Calculations on Ta2NbAsB2 (space group No. 38) with PET-OMAD-S (machine-learned potential) yield a formation energy per atom of -0.16 eV atom⁻¹.
Calculations on CsKAgSb (space group Ama2) with DFT (PBEsol) yield an isotropic shear modulus μ (Hill approximation) of 6.45 GPa, a VRH Young's modulus of 17.18 GPa, a max. Γ phonon freq. (computed cell) of 194.0 cm^-1, an alloy formation enthalpy from the Cmcm parent compounds K2AgSb and Cs2AgSb of 18.54 meV per atom, a Poisson's ratio (Hill) of 0.332 and a v_L (polycrystal) of 2.386 km s⁻¹.
Calculations on SrSeO4 (space group No. 141) with PET-OMAD-S (machine-learned potential) yield a volume of 15.4 Å³/atom. As measured, SrSeO4 (P21/c) has a volume of 14.52 Å³/atom (diffraction).
Calculations on PbB2GeO6 (space group R-3) with MACE-MPA-0 (machine-learned potential) yield an isotropic shear modulus μ (Hill approximation) of 54.01 GPa, a VRH Young's modulus of 140.8 GPa, an elastic modulus C11 of 263.6 GPa, an elastic modulus C12 of 77.89 GPa, an elastic modulus C13 of 83.31 GPa and an elastic modulus C33 of 126.9 GPa.
Calculations on Pb2AlNbO6 (space group No. 25) with DFT (PBEsol) yield a theoretical E_gap of 1.39 eV.
Calculations on LaNiBi2 (space group No. 129) with DFT (PBEsol) yield a volume of 25.2 Å³/atom.
With r2SCAN+rVV10, we obtain for TlF (space group No. 129) (under an applied pressure of 1 GPa) (remark: without LO-TO splitting) a highest optical phonon frequency at Γ of 237 cm^-1.
Calculations on Ca4BiSe2I (space group No. 139) with PET-OMAD-S (machine-learned potential) yield a volume of 29.1 Å³/atom.